MgSiSb2 [P3m1]; AM05; density of states within about 0.2 eV of the Fermi energy 0.414 states/eV per atom; mean carrier speed at the Fermi energy 3.103 10⁵ m/s
TaVS₅ [Pm], under 7.5 GPa; LDA; density of states within about 0.2 eV of the Fermi energy 0.457 states/eV per atom
TiRu₂Al [P4/mmm], +1% [001] uniaxial strain; PBE; density of states within about 0.2 eV of the Fermi energy 0.638 states/eV per atom; mean carrier speed at the Fermi energy 3.775 10⁵ m/s; strain energy Es 1.271 meV per atom; uniaxial stress (tension positive) 2.876 GPa
TaW2S5Se, sheet; r2SCAN; density of states within about 0.2 eV of the Fermi energy 0.296 states/eV per atom
CoCuIn₂ [P6̄m2], under 9 GPa; PBEsol; density of states within about 0.2 eV of the Fermi energy 0.652 states/eV per atom; spin polarisation near the Fermi level -30.58 %; maximum local spin moment 0.613 μ_B
1T-PdTe₂; PBEsol; density of states within about 0.2 eV of the Fermi energy 0.479 states/eV per atom
ordered Mg₀.₅Zn₀.₅ [Pm3̄m]; PBE; density of states within about 0.2 eV of the Fermi energy 0.329 states/eV per atom; mean carrier speed at the Fermi energy 13.01 10⁵ m/s; E − E(P63/mmc) 4.89 meV per atom
β-Sn [I4₁/amd], under 1 GPa; PBEsol; density of states within about 0.2 eV of the Fermi energy 0.457 states/eV per atom; mean carrier speed at the Fermi energy 13.10 10⁵ m/s; ħω_p (directional average) 9.287 eV; intraband plasma frequency ωp (E ∥ ab) 9.558 eV; intraband plasma energy for polarisation parallel to the c axis 8.719 eV; mean ρ0 × λ over crystal directions 8.125 10⁻¹⁶ Ω m²
Ta3Al5 [Pmmm]; LAK; density of states within about 0.2 eV of the Fermi energy 0.430 states/eV per atom
Mn₃Pt [Pm3̄m]; PBE (remark: not the ground state); density of states within about 0.2 eV of the Fermi energy 1.125 states/eV per atom; mean carrier speed at the Fermi energy 3.638 10⁵ m/s; spin polarisation near the Fermi level 15.41 %; maximum local spin moment 0.585 μ_B; vs lab value: ordered moment = 3 μB (for Mn, give or take 0.3, at 77 K, by neutron diffraction, on a powder)
ordered Zr₀.₂₅Ti₀.₇₅N [Pm3̄m], +1% [001] uniaxial strain; LDA (VWN); density of states within about 0.2 eV of the Fermi energy 0.419 states/eV per atom
fluorite-type SnO₂; PBE; density of states within about 0.2 eV of the Fermi energy 0.032 states/eV per atom; GH 49.41 GPa; Young's modulus E in the Hill approximation 135.1 GPa; single-crystal elastic constant C11 436.4 GPa; single-crystal elastic constant C12 35.87 GPa; vs lab value: SnO2 (P42/mnm): shear modulus = 101 GPa (single crystal, Voigt-Reuss-Hill average of ultrasonic elastic constants), Young's modulus = 263 GPa (298 K)
ordered Sn₀.₅Si₁.₅GeC [Pmm2], (001) biaxial strain, ε = +3%; LDA; density of states within about 0.2 eV of the Fermi energy 0.243 states/eV per atom
ordered GdGe₀.₅Si₀.₅ [Amm2], +1.6% biaxial strain in (001), no Poisson relaxation; PBEsol; density of states within about 0.2 eV of the Fermi energy 0.729 states/eV per atom; mean carrier speed at the Fermi energy 3.153 10⁵ m/s; spin polarisation near the Fermi level -26.25 %; maximum local spin moment 6.867 μ_B; strain energy Es 6.792 meV per atom; mean biaxial stress (tension positive) 3.166 GPa
TiNiAl2 [I4/mmm]; PBE; density of states within about 0.2 eV of the Fermi energy 1.030 states/eV per atom; mean carrier speed at the Fermi energy 2.170 10⁵ m/s; spin polarisation near the Fermi level 13.85 %; maximum local spin moment 0.677 μ_B
TiIn [P4/mmm], +0.75% [100] uniaxial strain; PBEsol; density of states within about 0.2 eV of the Fermi energy 0.786 states/eV per atom; mean carrier speed at the Fermi energy 3.732 10⁵ m/s; strain energy Es 0.291 meV per atom; uniaxial stress (tension positive) 1.148 GPa